Simulation summary

Formula, Symmetry, expt., Method, Result
AsSbSTe2, Imm2, -, DFT (PBEsol), density ρ 6.179 g/cm^3; avg. NN distance rNN 2.775 angstrom; cell parameter a 3.898 angstrom; cell parameter along the b axis 6.040 angstrom; c-axis length 22.10 angstrom; mean distance d_avg of the 6 nearest atoms from the As site 2.884 angstrom
orthorhombic O, Pnnm, O2 (solid): density = 1.512 g/cm³ (30 K), r²SCAN+D3(BJ), density ρ 2.214 g/cm^3; avg. NN distance rNN 1.428 angstrom; cell parameter a 3.822 angstrom; cell parameter along the b axis 6.860 angstrom; c-axis length 10.98 angstrom; mean distance d_avg of the 2 nearest atoms from the O site 1.428 angstrom
W3Hf2Ta3C8, P2/m, -, DFT (PBEsol), density ρ 14.72 g/cm^3; avg. NN distance rNN 2.199 angstrom; cell parameter a 5.441 angstrom; cell parameter along the b axis 3.137 angstrom; c-axis length 10.38 angstrom; lattice parameter β (conventional cell) 100.1 °
NiAuPd3Ga, P-6m2, -, DFT (r2SCAN), density ρ 12.05 g/cm^3; avg. NN distance rNN 2.558 angstrom; cell parameter a 4.408 angstrom; c-axis length 5.281 angstrom; mean distance d_avg of the 11 nearest atoms from the Ga site 2.731 angstrom
orthorhombic CuH2OCl, Pmma, -, DFT (PBEsol), density ρ 3.512 g/cm^3; avg. NN distance rNN 1.406 angstrom; cell parameter a 5.641 angstrom; cell parameter along the b axis 4.120 angstrom; c-axis length 4.760 angstrom; mean distance d_avg of the 2 nearest atoms from the Cu site 1.994 angstrom
orthorhombic Ag2ZnGeS2Se2, Fmm2, -, hybrid DFT (HSE06), density ρ 5.117 g/cm^3; avg. NN distance rNN 2.370 angstrom; cell parameter a 7.672 angstrom; cell parameter along the b axis 7.913 angstrom; c-axis length 12.31 angstrom; mean distance d_avg of the 4 nearest atoms from the Zn site 2.443 angstrom
rhombohedral CoAl, R-3m, "CoAl (B2, Pm-3m): density = 6.14 g/cm³ (from lattice parameters)", DFT (PBEsol), density ρ 5.971 g/cm^3; avg. NN distance rNN 2.465 angstrom; cell parameter a 2.682 angstrom; c-axis length 11.50 angstrom; minimum distance from Co to any other atom 2.465 angstrom
triclinic C16H16N2Te4, P-1, -, r²SCAN+D3(BJ), density ρ 2.650 g/cm^3; avg. NN distance rNN 1.238 angstrom; cell parameter a 6.543 angstrom; cell parameter along the b axis 7.995 angstrom; c-axis length 9.654 angstrom; mean first-shell distance at the Te site 2.081 angstrom
orthorhombic YScZr6Cu4, Amm2, -, DFT (r2SCAN), density ρ 6.519 g/cm^3; avg. NN distance rNN 2.848 angstrom
triclinic K2H4CoSe2O10, P-1, "a = 6.587, b = 7.464, c = 5.557 Å (single crystal, single-crystal X-ray diffraction, on the paper's own axes)", DFT (PBEsol), density ρ 3.208 g/cm^3; avg. NN distance rNN 1.591 angstrom; cell parameter a 5.554 angstrom; cell parameter along the b axis 6.524 angstrom; c-axis length 7.593 angstrom; mean distance d_avg of the 4 nearest atoms from the Se site 1.676 angstrom
SnNbSe4, C2/m, -, r²SCAN+rVV10, density ρ 5.735 g/cm^3; avg. NN distance rNN 2.628 angstrom; cell parameter a 12.57 angstrom; cell parameter along the b axis 3.660 angstrom; c-axis length 6.723 angstrom; lattice parameter β (conventional cell) 98.98 °
trigonal ordered In0.5Al0.5Sb, P3m1, -, hybrid DFT (HSE06), density ρ 4.992 g/cm^3; avg. NN distance rNN 2.714 angstrom; cell parameter a 4.478 angstrom; c-axis length 7.382 angstrom; mean distance d_avg of the 4 nearest atoms from the Sb site 2.752 angstrom
cubic MoIrCu4, F-43m, -, DFT (r2SCAN), density ρ 12.20 g/cm^3; avg. NN distance rNN 2.488 angstrom; cell parameter a 6.660 angstrom; mean distance d_avg of the 16 nearest atoms from the Mo site 2.792 angstrom
cubic ordered Cd0.5Zn0.5, Pm-3m, -, DFT (PBEsol), density ρ 8.218 g/cm^3; avg. NN distance rNN 2.858 angstrom; cell parameter a 3.300 angstrom; mean distance d_avg of the 8 nearest atoms from the Cd site 2.858 angstrom
Mg2ZnS2Se, Cmc21, -, DFT (r2SCAN), density ρ 3.139 g/cm^3; avg. NN distance rNN 2.398 angstrom; cell parameter a 11.98 angstrom; cell parameter along the b axis 6.961 angstrom; c-axis length 6.526 angstrom; mean distance d_avg of the 4 nearest atoms from the Mg site 2.477 angstrom
cubic PbHfSe3, Pm-3m, -, hybrid DFT (HSE06), density ρ 7.539 g/cm^3; avg. NN distance rNN 2.792 angstrom; cell parameter a 5.157 angstrom; mean distance d_avg of the 2 nearest atoms from the Se site 2.578 angstrom